Calculated properties

ordered Cd₀.₈Hg₀.₂S (Imm2), (010) surface, film thickness 10.3 Å by MS2 (remark: doubtful: it includes the strain energy of another functional's geometry) => surface energy 0.4 J/m2
Pb₂Cd₂RbCs₃ (Pm) by HSE12s (remark: doubtful: it includes the strain energy of another functional's geometry) => energy of mixing from Cs2CdPb and Rb2CdPb in the Cmcm structure 0.030 meV/atom
TaTiSi (P31m), As-on-Si substitution (As_Si) (6-fold site), 1/9 substitution by BEEF-vdW (remark: doubtful: the average over energy may be far from the value at the Fermi level itself, and can even change the other way) => density of states within about 0.4 eV of the Fermi level 0.832 states/eV per atom
Zr₄CO (Pnc2), neutral O-site vacancy (V_O), vs. pure elements, 24 atoms/cell by PBEsol => formation energy 6.0 eV
W₂Ba₃O₉ (R3̄c), Al-on-W substitution (Al_W), 1/4 substitution by PBEsol+SOC => net spin moment of the cell 2.998 μB, largest spin moment on one atom 0.546 μB, largest orbital moment on one atom, in size 0.002 μB
RuNb (P4/mmm) by r2SCAN => lattice constant a 3.052 Å, lattice constant c 3.387 Å, density 10.21 g/cm³, mean distance to the nearest neighbour 2.743 Å, mean distance from Nb to its 14 nearest neighbours 2.924 Å; vs expt.: a = 3, c = 3.38 Å (diffraction)
V₂ZrCaO₈ (I4̄m2) by PET-OMat-S (machine-learned potential) => volume 13 Å³/atom
Hf2WAl3 (R-3m) by N12 => density of states within about 0.4 eV of the Fermi level 0.628 states/eV per atom
Ca3Zn8In3 (C2/m), Si substituting for In (8-fold site), 1 in 6 by optB86b-vdW => density of states within about 0.4 eV of the Fermi level 0.394 states/eV per atom
Fe₂Mn₅ (C2/c) by PBEsol => lattice constant a 10.75 Å, lattice constant b 4.237 Å, lattice constant c 6.264 Å, density 9.025 g/cm³, mean distance to the nearest neighbour 2.375 Å, β of the conventional cell 94.53 °
MgCd3SeTe3 (P3m1) by r2SCAN => mean electron effective mass 0.14 m_e
CoIr₂W (Amm2), neutral Co-on-Ir antisite (Co_Ir) (site 2 of 3), calculated in a cell of 32 atoms by PBEsol => mean outward shift of the defect site's first shell of neighbours -0.029 Å, largest shift of a host atom 0.042 Å